DFT results

the Boltzmann equation for a metal (on r2SCAN's electron-phonon coupling, with PBEsol's spin-orbit correction) predicts that AlWB MAB phase has a mean free path of electrons at 300 K in r2SCAN, with any correction for spin-orbit coupling of 12.3 nm, a phonon-limited resistivity at 300 K of 23.96 μΩ cm, a resistivity at 300 K of a square wire 8 nm wide in r2SCAN, with any correction for spin-orbit coupling of 29.5 μΩ cm, a Drude lifetime of the electrons at 300 K in r2SCAN, with any correction for spin-orbit coupling of 20.3 fs, a ratio of the highest to the lowest resistivity by direction in r2SCAN, with any correction for spin-orbit coupling of 4.86 and a phonon-limited resistivity at 300 K along the best direction in r2SCAN, with any correction for spin-orbit coupling of 14.12 μΩ cm.
r2SCAN+rVV10 predicts that Mg4Te3Se (P-4m2) has a lowest optical vibration at Γ of 46 cm⁻¹, a highest vibration at Γ, with the longitudinal shift of 305 cm⁻¹ and a mean frequency of the polar vibrations of 249 cm⁻¹.
r2SCAN predicts that the (10-10) surface of Ni3Sn-type AlLa3 has a surface energy of 0.8 J/m2.
strained cells' stresses (r2SCAN+rVV10) gives SnCdAg2Te4 (I-4) (temperature: 600, bands: hse06, carriers: electrons, doping: 19) a longitudinal modulus, as AMSET was given it of 61 GPa.
r2SCAN gives MoP (Pnma) a volume of 15 Å³/atom. Experiment gives MoP (P-6m2) a volume of 14.35 Å³/atom (diffraction).
r2SCAN gives the (0 1 0) surface of Ti8BiO7 (Cmmm) a surface energy of 0.9 J/m2.
r2SCAN+U gives FePO4 (Imma) a volume of 12 Å³/atom. Measurements on FePO4 (P3121) find a volume of 13.73 Å³/atom (diffraction).
r2SCAN+U+rVV10 gives VB2O4 (C2/c) a volume of 8 Å³/atom.